Formula & Space group & System & Theory & Remark & Mean atomic volume [Å³ per atom] & experimental value \\
\hline
Sn2ZrTiO6 & Fm-3m & - & DFT (r2SCAN) & - & 13.1 & - \\
As2 Ga2 P1 Sb1 & I-4m2, #119 & - & PET-OMat-S (machine-learned potential) & - & 26.1 & - \\
Mo1 N1 & P6$_3$/mmc, #194 & - & PET-OMAD-S (machine-learned potential) & - & 9.8 & Mo1 N1 (P63mc): volume = 10.01 Å³/atom (diffraction) \\
Re1 Se2 Sn1 Te2 & Pm, #6 & under 3 GPa & rev-vdW-DF2 & - & 24.0 & - \\
As1 Ga2 N1 & P3m1, #156 & - & MACE-MPA-0 (machine-learned potential) & - & 17.3 & - \\
Al1 As1 B1 Sb1 & Pmm2, #25 & - & DFT-PBEsol & - & 20.6 & - \\
Fe1 Ni4 Pd2 Pt1 & P4mm, #99 & - & EAM (force field) & - & 12.3 & - \\
Co3Ni4Cu & P3m1 & -1% biaxial strain in the (10-10) plane & DFT-PBEsol & - & 10.4 & - \\
Ga2 Se1 Te1 & P-3m1, #164 & P-3m1-ordered, unlike-pair fraction 15% & PBE+D3(BJ) & - & 27.3 & - \\
Te & Pm-3m, #221 & - & DFT-PBEsol & - & 31.0 & Te (P3121): volume = 33.99 Å³/atom (diffraction) \\
Ir & - & - & DFT (r2SCAN) & - & 14.3 & volume = 14.15 Å³/atom (diffraction) \\
AuSn8Sb & C222 & -0.8% biaxial strain in the (001) plane & DFT-PBE & - & 28.2 & - \\
B5 N6 Sc1 & P-6m2, #187 & - & rVV10 & - & 10.2 & - \\
S3 Se1 Sn2 & Ima2, #46 & (001)-plane biaxial strain: +2% & SevenNet-0 (machine-learned potential) & - & 26.1 & - \\
Ga4 Ti5 & P6$_3$/mcm, #193 & +1% uniaxial strain parallel to [0001] & MACE-MPA-0 (machine-learned potential) & - & 16.2 & unstrained Ga4 Ti5 (P63/mcm): volume = 16.21 Å³/atom (diffraction) \\
L12 MnPt$_3$ & - & - & PW91 & - & 15.2 & volume = 14.80 Å³/atom (diffraction) \\
Bi1 Fe1 O6 Sr2 & Fm-3m, #225 & - & DFT-PBEsol & not the ground state; doubtful & 13.3 & - \\
Al1 P2 Sb1 & P-4m2, #115 & - & DFT-PBEsol & - & 24.4 & - \\
Ti3MoN2 & Imm2 & - & DFT-PBEsol & - & 12.2 & - \\
chalcopyrite BeSiN$_2$ & - & +2.4% uniaxial strain parallel to [001] & DFT (r2SCAN) & - & 8.4 & unstrained BeSiN2 (Pna21): volume = 8.36 Å³/atom (diffraction) \\
PrMnB3C & Pbam & - & DFT-PBE & - & 10.1 & - \\
alpha-GdB$_3$O$_6$ & - & - & DFT-PBEsol & - & 9.7 & volume = 9.81 Å³/atom (diffraction) \\
Al1 Ga1 N1 Sb1 & R3m, #160 & - & rVV10 & - & 19.7 & - \\
As1 In3 Sb2 & Imm2, #44 & - & DFT-PBEsol & - & 32.4 & - \\